{"compound": "MgF2(100)/tetragonal GeO2(110), fit 4", "method": "r²SCAN+rVV10", "work of separation W_sep [J m-2]": 1.00, "shortest film–substrate distance [Å]": 1.86, "interface dipole barrier [eV]": -1.08}
{"compound": "Na2AlSi3ON5", "space_group": "No. 4", "method": "r2SCAN", "B_0 [GPa]": 177}
{"compound": "AgNbO3–SrTiO3 heterointerface, pseudomorphic on SrTiO3(001)", "method": "a dielectric-dependent hybrid + SOC", "remark": "this method failed a lab check: barrier for electrons", "E_c(SrTiO3) - E_c(AgNbO3) [eV]": 0.667}
{"compound": "YGe3(010)/NaCl(100)", "method": "r²SCAN+rVV10", "remark": "this method failed a lab check: work of separation", "work of separation W_sep [J m-2]": 0.861}
{"compound": "Au(110) deposited on tetragonal PbTiO3(100)", "method": "r²SCAN+rVV10 with HSE06 band edges", "remark": "this method failed a lab check: a barrier's change between two metals on one substrate", "Schottky barrier to the conduction band [eV]": 1.23, "Schottky barrier to the valence band [eV]": 1.63}
{"compound": "Ca(100)/SrO(100), fit 2", "method": "r²SCAN+rVV10", "shortest film–substrate distance [Å]": 2.33, "interface dipole barrier [eV]": 2.45}
{"compound": "NbB2/BeTe(110) interface", "method": "r2SCAN", "energy per unit interface area [J m-2]": 1.49}
{"compound": "K0.5Na0.5SbO3–SrTiO3 heterointerface, pseudomorphic on La0.5Y0.5Ga0.25Sc0.75O3(001)", "method": "a dielectric-dependent hybrid + SOC", "remark": "this method failed a lab check: barrier for electrons", "E_c(SrTiO3) - E_c(K0.5Na0.5SbO3) [eV]": 2.07}
{"compound": "RuO2(110)/monolayer GeS", "method": "r²SCAN+rVV10 with HSE06 band edges", "remark": "the sheet didn't stay whole; this method failed a lab check: a barrier's change between two contacts, against spectra", "Schottky barrier to the conduction band [eV]": 1.54, "Schottky barrier to the valence band [eV]": 0.858}
{"compound": "tellurium trioxide (TeO3)", "space_group": "No. 204", "experiment": "TeO3 (R-3c): volume = 11.35 Å³/atom (diffraction)", "method": "r²SCAN+rVV10", "atomic volume [A^3/atom]": 12}
{"compound": "hexagonal BN(0001)/RbNdS2(0001) heterojunction", "method": "r²SCAN+rVV10 with HSE06 band edges", "remark": "4f levels left out", "E_v(BN) - E_v(RbNdS2) [eV]": -3.55, "E_c(BN) - E_c(RbNdS2) [eV]": -1.11}
{"compound": "Zr(0001)/CaS(100)", "method": "r²SCAN+rVV10", "shortest film–substrate distance [Å]": 2.66, "interface dipole barrier [eV]": 1.83}